- rhombohedral CHf₂N in No. 166: DFT (LDA) electronic density of states near the Fermi level (within about 0.2 eV) 0.223 states/eV per atom, Fermi velocity averaged over the Fermi surface 9.149 10⁵ m/s
- Hf3ZrSe8 in P2/m, +1.5% biaxial strain in the (100) plane: PET-MAD-S 1.6+D3(BJ) (machine-learned potential) atomic volume 25.7 Å³ per atom
- cubic perovskite F₃FeK: PW91 (remark: not the ground state) highest spin magnetic moment among all atomic sites 3.474 μB [measured: ordered moment = 4.42 μB (for Fe)]
- tetragonal Al₂LaLuO₆ in No. 121, under 12 GPa pressure: DFT-PBE calculated minimum direct energy gap 3.985 eV